compound, space group, method, remark, result
LuCoTeO₆, "P312, #149", DFT-HSE06, -, magnetic moment 0.00 μB/atom
Al2ZrTe6, Pm, DFT-HSE06, -, calculated Eg 0.00 eV
AgHgGaSe3, C2221, "a Pourbaix diagram (r²SCAN, with tabulated energies of ions and oxides)", -, "peak proportion of atoms other than oxygen and hydrogen passing into solution or the gas phase in the −0.7 to 0.7 V window at pH 7 50 %; volume ratio of oxygen-containing solid products to the parent phase at its least stable potential between −0.7 and 0.7 V at pH 7 0.0; worst-case Pourbaix instability (pH = 7, E = −0.7 to 0.7 V) 0.44 eV atom⁻¹"
YPt, Pm-3m, DFT-r2SCAN, -, mean atomic volume 21.1 Å3/atom
K2AuBi, Cmcm, r²SCAN+rVV10, -, mean atomic volume 34.2 Å3/atom
NaErO₂, "C2/c, #15", DFT-HSE06, 4f levels left out, "calculated smallest direct band-gap energy Eg,dir 6.03 eV"
UIrSi, Pnma, DFT-r2SCAN, -, magnetic moment 0.00 μB/atom
Li₂CaI₄, "Pmn2₁, #31", r²SCAN+rVV10, -, ρ 3.73 g cm⁻³; energy above the convex hull of competing phases 41 meV per atom; cohesive energy per atom 3.14 eV atom⁻¹